First-principles data

lithium niobium oxide Li<sub>5</sub>Nb<sub>4</sub>O<sub>8</sub> (F-43m, No. 216) / GGA-PBE / formation energy: -2.07 eV atom⁻¹
aluminum hafnium zirconium carbide Al<sub>4</sub>HfZrC<sub>5</sub> (R3m, No. 160), +3% (0001) biaxial strain, out-of-plane dimension fixed / optB88-vdW / calculated bandgap: 0.00 eV
GeHfNbSi (Pmmm, No. 47) / GGA-PBE / density: 8.908 g/cm^3 / average nearest-neighbor distance ⟨d<sub>NN</sub>⟩: 2.667 angstrom / unit-cell parameter a: 3.764 angstrom / lattice constant b: 4.814 angstrom / lattice parameter c: 7.657 angstrom / mean Nb-site bond distance (CN = 12): 2.916 angstrom
intermetallic AuLiGa (F-43m, No. 216), fixed AuZnGa cell / GGA-PBEsol / DOS near E<sub>F</sub> (about ±0.2 eV): 0.430 states/eV per atom / mean Fermi velocity ⟨v<sub>F</sub>⟩: 8.743 10⁵ m/s / Hill shear modulus: 4.58 GPa / Young's modulus (Voigt–Reuss–Hill average): 13.42 GPa / single-crystal elastic constant C11: 69.20 GPa / single-crystal elastic constant C12: 59.60 GPa
potassium magnesium yttrium nitride KMgYN<sub>2</sub> (P-4m2, No. 115) / GGA-PBEsol / bulk elastic modulus: 41 GPa
Al<sub>2</sub>AsSb (P3m1, No. 156), fixed Ga<sub>2</sub>AsSb cell / PBE+D3 / calculated bandgap: 0.30 eV
BAlAsSb (P3m1) / GGA-PBEsol / V/N: 20.4 Å³ per atom
2H-Se<sub>2</sub>W (P6<sub>3</sub>/mmc, No. 194), +1.6% (0001) biaxial strain / PBE+D3(BJ) / V/N: 20.4 Å³ per atom; vs lab value: unstrained Se2W (P63/mmc): volume 20.26 Å³/atom (diffraction)
Hf3ZrN4 (Pm-3m) / GGA-PBE / density: 11.99 g/cm^3 / average nearest-neighbor distance ⟨d<sub>NN</sub>⟩: 2.278 angstrom / unit-cell parameter a: 4.555 angstrom / mean Zr-site bond distance (CN = 6): 2.278 angstrom
MgCdTe2 (P3m1), +1.5% biaxial strain in the (0001) plane / DFT-LDA / average electron effective mass: 0.10 m₀
hafnium cobalt platinum silicide Hf<sub>2</sub>CoPtSi<sub>4</sub> (Pm, No. 6), +1.5% (001) biaxial strain / MACE-MPA-0 (machine-learned potential) (remark: doubtful: it relaxed to a cell whose proportions differ from the given one's by over 8%) / energy relative to the unstrained structure: 3.687 meV per atom / average in-plane normal stress (+ tensile, − compressive): 2.434 GPa
lanthanum palladium iron germanide LaPdFeGe<sub>2</sub> (F222, No. 22), -2.4% (001) biaxial strain / GGA-PBE / net magnetization: 0.00 μB/atom
Ge<sub>3</sub>Se<sub>4</sub>Sn (C2/m, No. 12), +1% (001) biaxial strain / r²SCAN / largest Sn–ligand distance in the first coordination shell: 2.964 angstrom / perpendicular strain ε<sub>⊥</sub> along the (001) normal: -0.599 %
As<sub>6</sub>GaIn<sub>6</sub>Sb (R3m, No. 160), at a pressure of 1 GPa / r²SCAN (remark: doubtful: the gap is so narrow that the bands may be crossed or inverted) / calculated bandgap: 0.07 eV
hafnium titanium silicide HfTiSi<sub>4</sub> (F222, No. 22) / GGA-PBE / largest Si–ligand distance in the first coordination shell: 3.305 angstrom
SnGe2N4 (R3m) / PET-MAD-S 1.6 (machine-learned potential) / Hill shear modulus: 129.2 GPa / Young's modulus (Voigt–Reuss–Hill average): 321.9 GPa / single-crystal elastic constant C11: 408.0 GPa / single-crystal elastic constant C12: 127.5 GPa / single-crystal elastic constant C13: 93.79 GPa / single-crystal elastic constant C33: 458.4 GPa